DFT results

Formula & Space group & Case & expt. & Method & Calculated energy band gap [eV] \\
\hline
wurtzite MgO & - & +1.5% shear, axes [11-20] and [1-100] & unstrained MgO (Fm-3m): band gap = 7.8 eV & HSE06@PBE & 5.1 \\
Au$_{2}$O$_{2}$Se & I4/mmm, no. 139 & in the Bi$_{2}$O$_{2}$Se lattice & - & LDA & 0.0 \\
TiSe & Pnma, no. 62 & under uniaxial strain of +1.6% in the [100] direction & - & PBEsol & 0.0 \\
Ta$_{3}$CN$_{2}$ & Amm2, no. 38 & biaxially strained by +0.5% in the (010) plane & - & PBE & 0.0 \\
AlBN$_{2}$ & P-6m2, no. 187 & - & - & rev-vdW-DF2 & 2.3 \\
CoAuCu$_{2}$Sn$_{4}$ & P3m1, no. 156 & at p = 3 GPa & - & PBE & 0.0 \\
AgInBr$_{2}$ & P-3m1, no. 164 & (0001) biaxial strain, ε$_{∥}$ = +4.5%, ε$_{⊥}$ = 0 & - & PBE & 1.4 \\
cubic SrSnO$_{3}$ & - & - & SrSnO3 (perovskite, Pnma): optical gap = 4.06 eV & HSE06@PBE & 3.2 \\
Ge$_{5}$Se$_{2}$Te$_{3}$ & R-3m, no. 166 & at p = 2 GPa & - & HSE06 & 0.3 \\
Ni$_{2}$InSb & Pmn2$_{1}$, no. 31 & under uniaxial strain of -4.5% in the [001] direction & - & RPBE & 0.0 \\
WSeTe & - & 2D slab & - & HSE06 & 1.8 \\
rock-salt PbSe & - & under uniaxial strain of -2% in the [111] direction & unstrained PbSe (Fm-3m): band gap = 0.27 eV (approximate) & WC & 0.0 \\
GeSi$_{2}$O$_{6}$ & C222, no. 21 & under uniaxial strain of -1.5% in the [001] direction & - & LDA & 4.5 \\
HfSiC$_{2}$ & P3m1, no. 156 & - & - & r2SCAN & 1.4 \\
BAsO$_{4}$ & I-4, no. 82 & in the BPO$_{4}$ lattice & - & HSE06 & 6.4 \\
M'-YTaO4 & P2/c & - & optical gap = 5.1 eV (at an unstated temperature, from absorption and luminescence, on a powder) & PBEsol & 4.0 \\
BeSO$_{4}$ & F-43m, no. 216 & - & - & revPBE & 6.3 \\
SnGe$_{3}$Si$_{2}$N$_{8}$ & Pm, no. 6 & +1.5% shear, axes [001] and [010] & - & PBE & 2.0 \\
RbKAl2Cl8 & Cmmm & - & - & LDA & 3.7 \\
WC & P6$_{3}$mc, no. 186 & biaxially strained by -2% in the (0001) plane & unstrained WC (P-6m2): band gap = 0 eV (a metal, no gap) & TPSS & 0.0 \\
W$_{3}$S$_{4}$Se$_{2}$ & - & 2D slab & - & PBEsol & 1.9 \\
Pb$_{2}$HfZrO$_{6}$ & P4mm, no. 99 & biaxially strained by -0.8% in the (110) plane & - & LAK & 2.8 \\
monoclinic MnV$_{2}$O$_{6}$ & - & biaxially strained by -1% in the (010) plane & unstrained MnV2O6 (C2/m): band gap = 1.31 eV (powder, diffuse reflectance) & PBEsol & 0.0 \\
Ti$_{3}$Co$_{3}$Ge$_{2}$Si & P-6, no. 174 & biaxially strained by +2% in the (0001) plane & - & PBEsol & 0.0 \\
BaMgHfZrO$_{6}$ & I-4, no. 82 & - & - & HSE06 & 5.4 \\
LiAuTa2O6 & R3 & - & - & PBEsol & 1.6 \\
Mg$_{3}$Pb$_{5}$S$_{7}$Se & R3m, no. 160 & (0001) biaxial strain, ε$_{∥}$ = +1.6%, ε$_{⊥}$ = 0 & - & PBEsol & 0.2 \\
Bi$_{2}$Te$_{3}$ & R-3m, no. 166 & biaxially strained by -1.5% in the (0001) plane & unstrained Bi2Te3 (R-3m): band gap = 0.15 eV (300 K) & HSE06@PBE & 0.6 \\
cuprite Cu$_{2}$O & - & - & band gap = 2.15 eV (cuprite, time-resolved two-photon photoemission) & GW (G0W0 from PBE) & 1.2 \\
PbSi4C3Ge2 & P3m1 & on the lattice of SnSi4C3Ge2 & - & PBE & 0.0 \\
MgZnO2 & P3m1 & - & Mg0.5Zn0.5O (alloy): band gap = 4.5 eV (film) & HSE06@PBE & 3.6 \\
4H-SiC & - & - & band gap = 3.28 eV (4H) & RPBE & 2.3 \\